Calculations on Ti2HfN3 (Immm, No. 71) with GGA-PBE yield a density of states within about 0.4 eV of the Fermi energy of 0.402 states/eV per atom.
With PBEsol+D3(BJ), we obtain for ilmenite-type ZnSnO3 (R-3) a calculated VBM–CBM gap of 1.52 eV. In the lab, ZnSnO3 (R-3) shows a band gap of 3.7 eV (powder, optical absorption).
With GGA-PBE, we obtain for the (100) face of ordered Cd0.5Zn0.5F2 (Cmmm, No. 65) (slab thickness = 13.9 Å) a VBM depth below vacuum of 8.35 eV.
Calculations on an isolated sheet of GeSSe (P2/m, No. 10) (1 ML) with GGA-PBEsol yield a calculated VBM–CBM gap of 0.00 eV.
Calculations on the (010) face of ordered Hf0.5Ti0.5O2 (Pc, No. 7) (slab thickness = 9.9 Å) with GGA-PBEsol yield an E_surf of 1.53 J m⁻².
Calculations on ZnAg2SiS4 (Pc, No. 7) with GGA-PBEsol yield a V/N of 20.2 A^3/atom.
With PET-OMAD-S (machine-learned potential), we obtain for SnCdSb2 (R3m, No. 160) (remark: without LO-TO splitting) a highest Γ-point phonon frequency of 186 cm⁻¹.
With PET-MAD-S 1.6 (machine-learned potential), we obtain for InCuF4 (C2/m, No. 12) (remark: without LO-TO splitting) a highest Γ-point phonon frequency of 485 cm⁻¹.
With GGA-PBE, we obtain for A15 Ta3Ge a lattice parameter a of 5.177 Å, a crystal density of 14.73 g/cm³, a nearest-neighbor distance averaged over all atoms of 2.665 Å and an average distance between Ge and its 12 nearest neighbours of 2.894 Å. As measured, Ta3Ge (Fe3P type, I-4) has a density of 14.83 g/cm³ (X-ray density, X-ray powder diffraction).
With WC, we obtain for InGaS2 (Pmn21) a calculated direct gap E_g,dir of 1.721 eV.
With r²SCAN, we obtain for the (110) face of ordered Sn0.25Si0.25Ge0.5 (I-42d, No. 122) (hydrogen-terminated film, 6.3 Å thick) a VBM depth below vacuum of 4.81 eV.
Calculations on an isolated sheet of HfSeTe (P3m1, No. 156) (1 ML) with rev-vdW-DF2 yield an energy of cleavage of 0.36 J m⁻².
With GGA-PBE, we obtain for Bi substituting for Si in A15 Ta3Si (Pm-3n) (25% Bi) a density of states within about 0.4 eV of the Fermi energy of 0.729 states/eV per atom.
With PET-MAD-S 1.6 (machine-learned potential), we obtain for Ta8N5 (P4/mmm, No. 123) an arithmetic mean of the Voigt and Reuss shear moduli of 110.0 GPa, an E_VRH of 288.6 GPa, an elastic constant C11 of 512.0 GPa, an elastic constant C12 of 119.9 GPa, an elastic constant C13 of 149.1 GPa and an elastic constant C33 of 435.1 GPa.
With GGA-PBEsol, we obtain for HgZn3S3Se (P3m1) a lattice parameter a of 3.913 Å and a c-axis length of 12.97 Å.
Calculations on the (11-20) face of AuTlP2 (R3m, No. 160) (slab thickness = 4.0 Å) with r²SCAN (remark: doubtful: it includes the strain energy of another functional's geometry) yield an E_surf of 0.41 J m⁻².
With PBE+D3, we obtain for a sheet of Bi2Te3 (R-3m) (2 layers) a calculated VBM–CBM gap of 0.56 eV. In the lab, Bi2Te3 (rhombohedral tetradymite, R-3m) shows a band gap of 0.14 eV (film, 10 layers, 300 K, ARPES).
With HSEsol, we obtain for ZnScGaO4 (Imma) (remark: doubtful: it includes the strain energy of another functional's geometry) a mixing energy relative to ZnGa2O4 and ZnSc2O4 in the Fd-3m structure of 32.26 meV atom⁻¹.
Calculations on the (100) surface of NiCu5 (C2/m) (18.4 Å film) with r²SCAN yield a work function φ of 4.86 eV.
Calculations on an isolated sheet of TlF-I (P4/nmm, No. 129) (4-layer-thick film) with rev-vdW-DF2 yield an energy of cleavage of 0.23 J m⁻².
Calculations on the (001) face of B20 NiSi (slab thickness = 4.5 Å) with GGA-PBEsol yield a nearest-neighbor distance averaged over all atoms of 2.270 Å, a film thickness t from the outermost nuclear positions of 2.818 Å and a shortest interatomic distance of 2.252 Å.
Calculations on an iodine substitutional on tellurium (site 1 of 3) in W2Nb2Se5Te3 (P3m1, No. 156) (1/9 substitution) with PBE+D3(BJ) yield a substitution energy of 0.48 eV.
With r2SCAN+rVV10, we obtain for GeSb2Se2Te2 (Cm, No. 8) (remark: doubtful: the gap is so narrow that the bands may be inverted) a hole conductivity effective mass (directional harmonic mean) of 0.212 m₀.
Calculations on an isolated sheet of 1T-HfSe2 (4-layer-thick film) with HSE06@PBE yield a calculated VBM–CBM gap of 1.13 eV. Measurements on bulk HfSe2 (P-3m1) find a band gap of 1.24 eV (300 K, transmittance and thermoreflectance).